First-principles data

Compound, Space group, System, Theory, Remark, Result, observed
Ba2H6CoO6, #14, "+3.6% equibiaxial strain in (010), other strain components zero", PBE, -, "largest spin moment on one atom 2.467 μB; energy relative to the unstrained cell 7.127 meV/atom; mean in-plane stress, positive in tension 2.495 GPa", -
4H-Ge, -, "(0001) biaxial strain, ε = +3%", GFN1-xTB (tight binding), -, "energy relative to the unstrained cell 17.48 meV/atom; mean in-plane stress, positive in tension 3.518 GPa", -
Ge2SiN4, Pm, -, PBEsol, -, shortest distance from N to its first shell of neighbours 1.738 Å; longest distance from N to its first shell of neighbours 1.873 Å, -
Ta3VC2, P63/mmc, -, AM05, -, net moment 0.00 μB/atom, -
NaRhPtBi, #216, -, PBEsol, -, volume 17.7 Å³/atom, -
In2GaAl4P7, #44, "(001) biaxial strain, ε = -0.5%", PBE, -, volume 22.2 Å³/atom, -
ordered AlTe0.5Se0.5, #160, -, LDA (VWN), -, mean electron mass 0.34 m_e, -
double perovskite Ba2CaOsO6, -, "(111) biaxial strain, ε = +1%", PBEsol, not the ground state, volume 14.6 Å³/atom, unstrained Ba2CaOsO6 (Fm-3m): volume 14.60 Å³/atom (diffraction)